crystal  symmetry  case  functional  remark  result  measured
BaSrZrNbO6  #216  neutral antisite strontium on the barium sublattice, 40-atom cell  optB88-vdW  doubtful  near-Fermi-level density of states (DOS, window half-width ≈ 0.4 eV) 0.203 states/eV per atom  -
ordered Si0.5Ge0.5  #1  substitutional antimony on the germanium site (site 6 of 6), 1 in 24  PET-MAD-S 1.6 (machine-learned potential)  -  substitution energy 0.7 eV  -
Hf2ZrS5Te  -  sheet  LDA  -  CBM depth below vacuum 5.3 eV  -
zinc-blende GaN  #216  (110) slab, 4.8 Å film  r2SCAN  -  valence band maximum below the vacuum level 5.8 eV  GaN (P63mc): ionisation energy = 7.5 eV (p-type; sum of electron affinity and band gap)
Li2NbBiO6  #148  -  RPBE  -  theoretical HOMO-LUMO energy gap ΔEHL 0.806 eV  -
ordered Sc0.5In0.5N  #12  (010) slab, 4.8 Å film  vdW-DF-cx  doubtful: it includes the strain energy of another functional's geometry  γ_surf 2.6 J m⁻²  -
BaSrTi2O6  #99  substitutional iron on the titanium site (site 1 of 2), 1 in 8  PBEsol  -  length of lattice vector a 3.923 angstrom; lattice parameter c 7.892 angstrom; mean dopant-site bond length (CN = 6) 1.916 angstrom; ΔV_atom/V_atom -1.299 %  -
CaMg  #166  (11-20) slab, 11.1 Å film  AM05  -  near-Fermi-level density of states (DOS, window half-width ≈ 0.2 eV) 1.012 states/eV per atom  -
rhombohedral graphite (C)  R-3m  sheet, 1 layer  PBEsol  doubtful: it includes the strain energy of another functional's geometry  cleavage energy Ecl 0.0 J m⁻²  -
ZrB12  #225  (001) slab, 11.1 Å film  PBEsol  -  near-Fermi-level density of states (DOS, window half-width ≈ 0.2 eV) 0.167 states/eV per atom  -
Ga4AlPAs4  #44  -  LDA  doubtful: it includes the strain energy of another functional's geometry  ΔEf -0.4 eV/atom  -
Hf2Pd  #139  -  PBEsol  -  length of lattice vector a 3.259 angstrom; lattice parameter c 10.63 angstrom; crystallographic density Dx 13.63 g cm⁻³; mean distance to the closest neighbouring atom 2.851 angstrom; shortest interatomic distance 2.851 angstrom  a = 3.251, c = 11.061 Å (C11b)
SnCuO2  #99  nanosheet, 4 layers  PBE+D3(BJ)  doubtful  cleavage energy Ecl 0.4 J m⁻²  -
RuTi  -  film, in (110) orientation,, about 9 Å thick, with Nb for the outermost Ti  PBE  -  mean distance to the closest neighbouring atom 2.616 angstrom; out-of-plane distance between the outermost atoms 6.797 angstrom; substituent–host nearest-neighbor distance in the film 2.679 angstrom  -
TiMoC2  #166  neutral antisite titanium on the molybdenum sublattice, 28-atom cell, from the pure elements  RPBE  doubtful: it includes the strain energy of another functional's geometry  formation energy E_f -1.8 eV  -
TiWO5  Pmn21  (100) surface, 3.8 Å film  r2SCAN  -  CBM depth below vacuum 4.1 eV  -
rock-salt InN  -  -  RPBE  -  ΔEf 0.3 eV/atom  InN (P63mc): formation enthalpy = -4.8 kcal/mol (298 K)
4H-NbSe2  #187  nanosheet, 3 layers  PBE+D3(BJ)  -  near-Fermi-level density of states (DOS, window half-width ≈ 0.2 eV) 0.862 states/eV per atom  -
TiTaSi4  #38  (010) slab, 3.6 Å film  PET-OMAD-S (machine-learned potential)  -  γ_surf 2.2 J m⁻²  -
PbZnTe2  P63mc  sheet, 1 layer  HSE06  doubtful  CBM depth below vacuum 3.8 eV  -
orthorhombic NiGe  Pnma  -  PBE  -  length of lattice vector a 5.401 angstrom; lattice parameter b 3.478 angstrom; lattice parameter c 5.849 angstrom; crystallographic density Dx 7.938 g cm⁻³; mean distance to the closest neighbouring atom 2.355 angstrom; shortest interatomic distance 2.355 angstrom  a = 5.4, b = 3.45, c = 5.85 Å (powder, X-ray diffraction, on the paper's own axes)
MgZn2Si2GeP6  Cm  -  PBE+D3(BJ)  doubtful: the average over energy may be far from the value at the Fermi level itself, and can even change the other way  near-Fermi-level density of states (DOS, window half-width ≈ 0.4 eV) 0.199 states/eV per atom  -
Al4PAsSb2  #8  (010) slab, 8.3 Å film  r2SCAN  -  valence band maximum below the vacuum level 5.4 eV  -
Si3CGe2  #156  neutral antisite carbon on the silicon sublattice (next to 4 Ge), 24-atom cell, from the pure elements  RPBE  doubtful: it includes the strain energy of another functional's geometry  formation energy E_f 0.5 eV  -
1T-TiTe2  -  nanosheet, 1 layer  PBE+D3(BJ)  -  mean distance to the closest neighbouring atom 2.760 angstrom; out-of-plane distance between the outermost atoms 3.525 angstrom; length of lattice vector a 3.679 angstrom  -
ordered Ga0.5Al1.5O3  #146  neutral gallium vacancy, 40-atom cell, from the pure elements  MACE-MPA-0 (machine-learned potential)  -  formation energy E_f 8.8 eV  -
YGa4AlN6  Cm  neutral Ga vacancy (site 2 of 2), 36-atom cell  PBE0@PBE  doubtful  theoretical maximum gap around the Fermi energy 1.887 eV  -
NiCu2  Immm  (001) surface, 11.2 Å film  PBEsol  -  γ_surf 2.0 J m⁻²  -
ZnCdIn4O8  F-43m  -  r2SCAN  -  ΔEf -1.7 eV/atom  -
6H-ZnS  -  (10-10) slab, 7.6 Å film  HSE06@PBE  -  theoretical lowest direct band-gap energy E_dir 2.121 eV  bulk ZnS (6H, P63mc): band gap = 3.84 eV
TaNbW3  I4mm  (110) surface, 6.8 Å film  PBE  -  electron work function 4.7 eV  -
NiSi3P4  #121  substitutional iridium on the nickel site, 1 in 4  PBEsol  -  length of lattice vector a 5.169 angstrom; lattice parameter c 10.44 angstrom; mean dopant-site bond length (CN = 4) 2.238 angstrom; ΔV_atom/V_atom 1.104 %  -